Simulation summary

Crystal, Symmetry, Case, measured, Functional, Remark, Result
trigonal HfZr₂N₃, "P3̄m1, no. 164", -, -, LDA (VWN), -, density of states within about 0.2 eV of the Fermi level 0.297 states/eV per atom
orthorhombic LaAu, "Cmcm, no. 63", -, -, DFT (r2SCAN), -, density of states within about 0.2 eV of the Fermi level 0.682 states/eV per atom; mean Fermi velocity 4.751 10⁵ m/s
hexagonal molybdenum mononitride, "P6₃/mmc, no. 194", +1.5% shear deformation between [112̄0] and [11̄00], -, DFT-PBEsol, -, density of states within about 0.2 eV of the Fermi level 0.384 states/eV per atom; energy relative to the unstrained cell 1.549 meV/atom; shear stress 3.207 GPa
orthorhombic Li₂ScTa, "Pmm2, no. 25", under uniaxial strain of +0.75% in the [100] direction, -, vdW-DF2, "doubtful: the average over energy may be far from the value at the Fermi level itself, and can even change the other way", density of states within about 0.2 eV of the Fermi level 0.916 states/eV per atom
rhombohedral ordered Hf₀.₅Ti₀.₅Se₂, "R3̄m, no. 166", -, -, DFT-PBE, -, density of states within about 0.2 eV of the Fermi level 0.534 states/eV per atom
Pt2Ge, P63/mmc, -, -, DFT-PBE, "doubtful: the k-mesh, or the interpolation on it, may be too coarse", density of states within about 0.2 eV of the Fermi level 0.575 states/eV per atom
tetragonal Y₂Co₂O₃S₃, "P4̄m2, no. 115", -, -, PW91, -, density of states within about 0.2 eV of the Fermi level 0.637 states/eV per atom; spin polarisation near the Fermi level -33.09 %; largest spin moment on one atom 0.505 μB
hexagonal dinickel germanide, "P6₃/mmc, no. 194", at 6 GPa, -, DFT (r2SCAN), -, density of states within about 0.2 eV of the Fermi level 0.560 states/eV per atom
orthorhombic IrNiGeSi, "Pmn2₁, no. 31", +3% shear deformation between [010] and [001], -, DFT-PBEsol, -, density of states within about 0.2 eV of the Fermi level 0.191 states/eV per atom; energy relative to the unstrained cell 5.241 meV/atom; shear stress 4.037 GPa
hexagonal HgGaSeTe, "P6̄m2, no. 187", -, -, AM05, -, density of states within about 0.2 eV of the Fermi level 0.294 states/eV per atom
orthorhombic YZnSn, "Imma, no. 74", keeping the YZnPb lattice, -, RPBE, -, density of states within about 0.2 eV of the Fermi level 0.718 states/eV per atom
B2 NiZn, -, -, -, DFT-PBEsol, -, density of states within about 0.2 eV of the Fermi level 0.582 states/eV per atom; mean Fermi velocity 4.773 10⁵ m/s; elastic constant C11 163.5 GPa; elastic constant C12 175.2 GPa; elastic constant C44 122.7 GPa
BiFeO3, Pm-3m, -, "BiFeO3 (rhombohedrally distorted perovskite, R3c): ordered moment = 4.11 μB (single crystal, for Fe)", PW91, -, density of states within about 0.2 eV of the Fermi level 0.546 states/eV per atom; spin polarisation near the Fermi level -63.72 %; largest spin moment on one atom 2.383 μB
orthorhombic Au₃Cu₃Sn₂, "Amm2, no. 38", -, -, r2SCAN+D3(BJ), -, density of states within about 0.2 eV of the Fermi level 0.252 states/eV per atom
rhombohedral NbSiC₂, "R3m, no. 160", under uniaxial strain of +0.75% in the [11̄00] direction, -, DFT-PBEsol, -, "density of states within about 0.2 eV of the Fermi level 0.450 states/eV per atom; mean Fermi velocity 3.456 10⁵ m/s; energy relative to the unstrained cell 0.526 meV/atom; uniaxial stress, positive in tension 2.360 GPa"
monoclinic CoNi₃Ge₂Si₂, "Pm, no. 6", under uniaxial strain of -3% in the [010] direction, -, DFT-PBEsol, -, "density of states within about 0.2 eV of the Fermi level 0.293 states/eV per atom; energy relative to the unstrained cell 1.311 meV/atom; uniaxial stress, positive in tension -1.126 GPa"